Compound	Space group	Functional	Volume [Å³/atom]	expt.
palladium(II) chloride (PdCl2)	No. 205	HSE	19.2	PdCl2 (Pnnm): volume = 23.33 Å³/atom (diffraction)